SrSnP (P4/nmm): theory against experiment

### Debye temperature
| source | value | notes |
|---|---|---|
| PBEsol | 253.2 K | calculated |
| r2SCAN+rVV10 | 258 K | calculated |
| measured | 246 K | tetragonal CaGaN type, single crystal, calorimetric, relaxation calorimetry |

### Band gap
| source | value | notes |
|---|---|---|
| r²SCAN | 0.00 eV | calculated |
| PBE | 0.00 eV | calculated |
| WC | 0.00 eV | calculated |
| PBEsol | 0.00 eV | calculated |
| rVV10 | 0.00 eV | calculated |
| optB86b-vdW | 0.00 eV | calculated |
| TM | 0.00 eV | calculated |
| RPBE | 0.00 eV | calculated |
| HSE06 | 0.00 eV | calculated |
| RPBE+D3 | 0.00 eV | calculated |
| SCAN | 0.00 eV | calculated |
| HSE12s | 0.00 eV | calculated |
| LDA | 0.00 eV | calculated |
| vdW-DF-cx | 0.00 eV | calculated |
| measured | 0 eV | a metal, no gap |

### Superconducting temperature
| source | value | notes |
|---|---|---|
| r²SCAN | 1.3 K | calculated |
| PBEsol + SOC | 0.43 K | calculated |
| PBEsol + SOC, by Allen and Dynes formula | 0.49 K | calculated |
| anisotropic Eliashberg theory in r2SCAN | 1.7 K | calculated |
| anisotropic Eliashberg theory in PBEsol | 0.7 K | calculated |
| isotropic Eliashberg theory in r2SCAN | 1.3 K | calculated |
| r2SCAN, by McMillan's formula | 1.5 K | calculated |
| PBEsol + SOC, by McMillan's formula | 0.48 K | calculated |
| r2SCAN, by Allen and Dynes formula | 1.5 K | calculated |
| isotropic Eliashberg theory in PBEsol | 0.5 K | calculated |
| measured | 2.3 K | by heat capacity, on a single crystal |